NbCu3 in Pm-3m, no. 221 | DFT-PBEsol | density of states within about 0.2 eV of the Fermi energy: 1.723 states/eV per atom | average Fermi velocity: 2.037 10⁵ m/s
Na4H3Cl in Pm-3m, no. 221 | AM05 | calculated band gap E_g: 3.3 eV
In2AlP2Sb in P3m1 | DFT-PBEsol | G_Hill: 26.83 GPa | Hill-averaged Young's modulus: 69.92 GPa | elastic stiffness constant C11: 97.72 GPa | elastic stiffness constant C12: 40.67 GPa | elastic stiffness constant C13: 35.06 GPa | elastic stiffness constant C33: 115.9 GPa
ZrO2 in P42/nmc, no. 137 | DFT-PBEsol | atomic volume: 11 Å^3/atom; vs expt.: volume = 11.13 Å³/atom (diffraction)
CaPb2P2 in P-3m1, no. 164 | PBEsol+D3(BJ) (remark: doubtful: it includes the strain energy of another functional's geometry) | E_f: -0.5 eV per atom
hexagonal ZnTe in P63mc, no. 186 | HSE06@PBE | calculated band gap E_g: 2.2 eV; vs expt.: ZnTe (P63mc): band gap = 2.3 eV (nanostructure, micro-photoluminescence of single nanowires at room temperature)
SiSn in R-3m, no. 166 | GFN1-xTB (tight binding) | atomic volume: 26 Å^3/atom
zinc-blende InP in F-43m, no. 216, +2% uniaxial strain along [111], other dimensions held | DFT-PBEsol | mean distance to the closest neighbouring atom: 2.556 Å | distance from phosphorus to the closest atom in its first coordination shell: 2.556 Å | maximum first-shell bond length around phosphorus: 2.573 Å
SnO2 in P-3m1, no. 164 | DFT (LDA) | atomic volume: 13 Å^3/atom; vs expt.: SnO2 (P42/mnm): volume = 11.97 Å³/atom (diffraction)
GaAlP2 in P-4m2 | DFT (r2SCAN) | orientationally averaged effective hole mass (harmonic average): 0.299 mₑ
Hf2TaC2N in P-3m1, no. 164 | DFT-PBEsol | room-temperature resistivity: 17 micro-ohm cm
MgZn3O4 in P-43m, no. 215 | PBE+D3(BJ) | orientationally averaged effective hole mass (harmonic average): 0.627 mₑ